Simulation summary

With PBEsol, we obtain for Mg2NbN3 [Cmcm] an average volume per atom of 12.2 Å³/atom. With MACE-MPA-0 (machine-learned potential), we obtain for Ag2AlGaSc2 [Amm2] an average volume per atom of 19.0 Å³/atom. With r2SCAN, we obtain for BaSb2O6 [P4/mmm] (+1% biaxial strain in the (001) plane) an average volume per atom of 14.2 Å³/atom. Experiment gives unstrained BaSb2O6 (P-31m) a volume of 15.59 Å³/atom (294 K, diffraction). Calculations on AgCl4Cu3 [I-42m] (ε_biax = +1.6% in the (001) plane) with LDA yield an average volume per atom of 19.5 Å³/atom. Calculations on Zn2SnPbSb4 [I-4] with PET-OMat-S (machine-learned potential) yield an average volume per atom of 33.5 Å³/atom. With SOGGA11, we obtain for LaMgOScZr [Pmmm] an average volume per atom of 20.5 Å³/atom. With HSE06, we obtain for Hg5Se4Te2Zn [P3m1] an average volume per atom of 30.5 Å³/atom. Calculations on GaAl2BAs4 [R3m] with PBEsol+D3(BJ) yield an average volume per atom of 20.0 Å³/atom. With PBEsol, we obtain for Cd2S3SeZn2 [P3m1] an average volume per atom of 22.6 Å³/atom. Calculations on Hf2NbSb [P4/mmm] with HSE06 yield an average volume per atom of 20.6 Å³/atom. With PET-OMat-S (machine-learned potential), we obtain for LaAu2Sn2 [P21/m] an average volume per atom of 25.0 Å³/atom. Calculations on Pt3TeSe5 [R3] with rVV10 yield an average volume per atom of 22.6 Å³/atom. With rev-vdW-DF2, we obtain for ordered Bi2Se0.5Te2.5 [C2/m] an average volume per atom of 33.8 Å³/atom. With r2SCAN, we obtain for AlCu4ScSiTi [P4/mmm] an average volume per atom of 13.6 Å³/atom. With PBEsol, we obtain for CaF6Ti [Fm-3m] (-1% uniaxial strain parallel to [110]) an average volume per atom of 17.4 Å³/atom. When unstrained CaF6Ti (R-3m) is measured, the volume is 16.99 Å³/atom (diffraction). With r2SCAN, we obtain for CuBiOTe [P4/nmm] (-1.5% uniaxial strain along [100]) an average volume per atom of 19.4 Å³/atom.